* Al<sub>4</sub>As<sub>3</sub>P (P-43m, No. 215), [001] axis strained uniaxially by -1%: r²SCAN atomic volume 22.2 Å³/atom
* GaHfZr (Ima2, No. 46): PET-OMAD-S (machine-learned potential) enthalpy of formation -0.47 eV per atom
* BNaPt<sub>3</sub> (P6/mmm, No. 191): WC electronic density of states near the Fermi level (within about 0.2 eV) 0.300 states/eV per atom
* Mo2SSe3 (P3m1): MS2 (remark: doubtful: it includes the strain energy of another functional's geometry) ΔE relative to the P-6m2 configuration -1.793 meV/atom
* Z-phase CrNNb, under biaxial strain of -1% in the (001) plane: GGA-PBE lowest q = 0 optical phonon frequency ν<sub>opt</sub> (minus sign if imaginary) 137.7 cm⁻¹
* Sb<sub>4</sub>Sn<sub>3</sub> (P6<sub>3</sub>/m, No. 176): GGA-PBEsol K<sub>0</sub> 49 GPa
* AsAu<sub>3</sub>IRb (P3m1, No. 156): GGA-PBEsol enthalpy of formation -0.24 eV per atom
* cubic GeSe, P = 1 GPa: GGA-PBEsol atomic volume 21.1 Å³/atom [measured: GeSe (Pnma) at ambient pressure: volume = 22.57 Å³/atom (diffraction)]
* HfN<sub>3</sub>TiZr (Imm2, No. 44), under biaxial strain of +1.5% in the (001) plane: rev-vdW-DF2 electronic density of states near the Fermi level (within about 0.2 eV) 0.399 states/eV per atom, E<sub>strain</sub> 7.999 meV/atom, avg. in-plane stress (+ = tension) 7.464 GPa
* InAlP2 (P3m1): PET-MAD-S 1.6 (machine-learned potential) atomic volume 23.0 Å³/atom
* Ga<sub>2</sub>Lu<sub>3</sub>Mn<sub>3</sub>Si (P-6, No. 174), under biaxial strain of -3% in the (0001) plane: PET-OMat-S (machine-learned potential) atomic volume 17.8 Å³/atom [measured: unstrained Ga2Lu3Mn3Si (P-62m): volume = 18.78 Å³/atom (diffraction)]
* HfO<sub>8</sub>Si<sub>2</sub>Sn (I-4m2, No. 119), under biaxial strain of -1% in the (110) plane: SevenNet-l3i5 (machine-learned potential) atomic volume 10.9 Å³/atom
* MoO<sub>9</sub>Te<sub>2</sub> (Cmmm, No. 65): TPSS (remark: doubtful: it includes the strain energy of another functional's geometry) enthalpy of formation -1.13 eV per atom
* ilmenite-type LiO<sub>3</sub>Ta: GGA-PBEsol calculated smallest valence-to-conduction band gap at the same k-point 4.446 eV [measured: LiO3Ta (R3c): smallest direct gap = 4.9 eV (298 K)]
* MoNi (P-6m2): GGA-PBEsol (remark: doubtful: the cell is unstable against strain in DFT) C<sub>11</sub> 260.4 GPa, C<sub>12</sub> 325.4 GPa, C<sub>13</sub> 153.5 GPa, C<sub>33</sub> 428.5 GPa, C<sub>44</sub> 94.17 GPa
* BiNaO<sub>6</sub>Zr<sub>2</sub> (P4mm, No. 99): SevenNet-0 (machine-learned potential) atomic volume 15.0 Å³/atom